First-principles data

## N1 Sc2 V1 Zn1 in P4/mmm
N12 results
volume: 14.8 Å³/atom

## Al1 Ga1 In1 P3 in Cc
DFT-PBEsol results
computed band gap: 1.51 eV

## Ag2 Cd1 S4 Sn1 in Pm, uniaxial [100] strain of +4.5%
DFT (LDA) results
lowest optical phonon at the zone centre (negative if imaginary): 24.96 cm⁻¹

## Cl6 Mo1 Na1 in R-3, uniaxial [0001] strain of +1%
DFT-PBEsol results
density of states within about 0.2 eV of the Fermi level: 0.678 states/eV per atom
spin polarisation near the Fermi level: 99.41 %
largest spin moment on one atom: 0.729 μB
energy relative to the unstrained cell: 0.129 meV/atom
uniaxial stress, positive in tension: 0.165 GPa

## B2 C1 S1 in I-42d
DFT-PBEsol results
elastic constant C13: 108.1 GPa
elastic constant C33: 478.5 GPa
elastic constant C44: 249.2 GPa
Poisson's ratio (Hill average): 0.130
longitudinal speed of sound in a polycrystal: 12.79 km/s
transverse speed of sound in a polycrystal: 8.340 km/s

## Pt2Cu3Ni3 in Fmmm
rev-vdW-DF2 results
formation energy: -0.06 eV/atom

## Ag2 P4 Sn2 Sr3 in P-3m1
PET-OMat-S (machine-learned potential) results
volume: 25.4 Å³/atom

## rock-salt HfN in Fm-3m, -1.2% uniaxial strain along [111]
DFT-r2SCAN results
volume: 11.5 Å³/atom
lab value: unstrained HfN (Fm-3m): volume 11.53 Å³/atom (diffraction)